We ran DFT-r2SCAN on CaZn7S5Se3 (P3m1, #156) and found that its conduction-band effective mass is 0.20 m_e.
When Al2Se2Te (I41md, #109) is calculated with DFT-r2SCAN, the heat of formation is -0.88 eV atom⁻¹.
We ran DFT-HSE06 on RbNbO3 (R3m, #160) and found that its computed energy gap is 4.25 eV.
We ran DFT-PBEsol on CoSi (Immm) (+1.12% shear strain between [010] and [001]) and found that its average DOS within approximately ±0.2 eV of the Fermi level is 0.567 states/eV per atom, its mean Fermi speed is 2.872 10⁵ m/s, its strain-induced change in total energy is 0.629 meV per atom and its τ is 1.576 GPa.
We ran DFT-HSE06 on SrMgS2O8 (R-3, #148) (-1.5% biaxial strain in the (0001) plane) and found that its volume per atom is 11.8 A^3/atom.
When SrSi2-type BaSi2 (+2% biaxial strain in the (111) plane) is calculated with SG4 (remark: without LO-TO splitting), the maximum zone-center phonon frequency (no LO-TO splitting) is 368 1/cm. Experiment gives BaSi2 (orthorhombic, Pnma) a highest zone-centre phonon of 486 cm⁻¹ (film, Raman microscopy).
We ran DFT-r2SCAN on ordered Ga0.4Al0.6P0.8As0.2 (Imm2, #44) (+2.4% biaxial strain in the (010) plane) and found that its computed direct gap E_g,dir is 1.716 eV.
When TaIrCoAl (R3m, #160) (-3% biaxial strain in the (110) plane, other dimensions held) is calculated with DFT-r2SCAN, the mean nearest-neighbour (NN) spacing is 2.566 angstrom, the distance from iridium to the closest atom in its first coordination shell is 2.570 angstrom and the longest Ir bond length in the first coordination shell is 2.624 angstrom.
When Pb3SnTe4 (R-3m, #166) is calculated with BEEF-vdW (remark: doubtful), the conduction-band effective mass is 0.14 m_e.
When NbRu2Pt (P4/mmm) is calculated with PET-MAD-S 1.6 (machine-learned potential), the G_Hill is 146.9 GPa, the Young's modulus (Voigt–Reuss–Hill average) is 368.7 GPa, the C11 is 391.5 GPa, the C12 is 172.4 GPa, the C13 is 189.1 GPa and the C33 is 369.7 GPa.
When Li3Ga (Fm-3m, #225) is calculated with DFT (LDA), the lowest q = 0 optical phonon frequency ν_opt (minus sign if imaginary) is 214.2 1/cm.
We ran DFT-r2SCAN on CsAuC2 (P42/mmc, #131) (remark: doubtful: two programs disagree under PBEsol) and found that its lowest q = 0 optical phonon frequency ν_opt (minus sign if imaginary) is 18.43 1/cm.
When InHgBi2As2 (Pm, #6) is calculated with DFT-PBEsol, the K_0 is 47 GPa.
When KNa2POS3 (Cm, #8) (+1.5% biaxial strain in the (001) plane) is calculated with MACE-MPA-0 (machine-learned potential), the volume per atom is 23.3 A^3/atom.
We ran N12 on ordered Ba0.25Ca0.75Ge2 (R32, #155) (remark: without LO-TO splitting) and found that its maximum zone-center phonon frequency (no LO-TO splitting) is 249 1/cm.
When InAl7As5Bi3 (R3m, #160) is calculated with PET-OMat-S+D3(BJ) (machine-learned potential), the K_0 is 56 GPa.
When Li2HfWO6 (R-3, #148) is calculated with DFT-PBEsol, the C13 is 103.2 GPa, the C33 is 245.1 GPa, the C44 is 102.4 GPa, the VRH Poisson's ratio is 0.239, the polycrystalline longitudinal sound velocity is 5.941 km/s and the transverse sound velocity v_t of the polycrystalline aggregate is 3.478 km/s.
We ran DFT-PBEsol on Pb2MgN6C6O6 (R-3, #148) (remark: doubtful: the cell isn't fully relaxed) and found that its C13 is 30.85 GPa, its C33 is 77.83 GPa, its C44 is 11.68 GPa and its VRH Poisson's ratio is 0.306.
When Sc2HfN3 (P-3m1, #164) is calculated with DFT-PBEsol, the ρλ perpendicular to the c-axis is 12.93 10⁻¹⁶ Ω m², the VRH Poisson's ratio is 0.193, the polycrystalline longitudinal sound velocity is 7.862 km/s, the transverse sound velocity v_t of the polycrystalline aggregate is 4.849 km/s and the Debye temperature Θ_D from the average sound velocity is 711.7 K.
We ran DFT-HSE06 on HfZrNiS4 (Cm, #8) (+2% biaxial strain in the (001) plane) and found that its computed energy gap is 0.98 eV.
When BiInTe2 (R-3m) is calculated with DFT-PBEsol, the C44 is 41.18 GPa, the VRH Poisson's ratio is 0.249, the polycrystalline longitudinal sound velocity is 3.023 km/s, the transverse sound velocity v_t of the polycrystalline aggregate is 1.747 km/s and the Debye temperature Θ_D from the average sound velocity is 181.6 K.
When ordered Cd0.25Hg0.5Zn0.25S (Cm, #8) (-1.5% uniaxial strain along [100]) is calculated with PET-OMat-S (machine-learned potential), the lowest q = 0 optical phonon frequency ν_opt (minus sign if imaginary) is 22.85 1/cm.
We ran PBEsol+D3(BJ) on MgCdZn2Te2S2 (Cm) and found that its conduction-band effective mass is 0.13 m_e.
We ran DFT-HSE06 on V2AlC MAX phase (-2% uniaxial strain along [11-20]) and found that its volume per atom is 11.5 A^3/atom.
When TaVMoRu (F-43m, #216) is calculated with vdW-DF2 (remark: doubtful), the mean Fermi speed is 2.620 10⁵ m/s.
We ran DFT-HSE06 on Cs2Ag2ThS4 (C2/m, #12) and found that its computed direct gap E_g,dir is 2.400 eV.
We ran DD-RSH-CAM on SiO2 (Ibam) (-3.6% uniaxial strain along [100]) and found that its computed direct gap E_g,dir is 11.01 eV. When unstrained SiO2 (P42/mnm) is measured, the optical gap is 8.75 eV (single crystal, 290 K, optical absorption threshold).
When NaLiSnO3 (C2, #5) is calculated with DFT-PBEsol, the volume per atom is 13.5 A^3/atom.
We ran SCAN on SrLaPt2P2 (P-3m1) and found that its average DOS within approximately ±0.2 eV of the Fermi level is 0.198 states/eV per atom.
We ran DFT-r2SCAN on Ba4Pb2BiAsSb2 (Pm) and found that its conduction-band effective mass is 0.24 m_e.
We ran DFT-r2SCAN on Ta2NbAu (P4/mmm) and found that its volume per atom is 17.7 A^3/atom.
We ran PET-OMat-S (machine-learned potential) on BeMn3Se4 (R3m, #160) (remark: not the ground state) and found that its lowest q = 0 optical phonon frequency ν_opt (minus sign if imaginary) is 32.47 1/cm.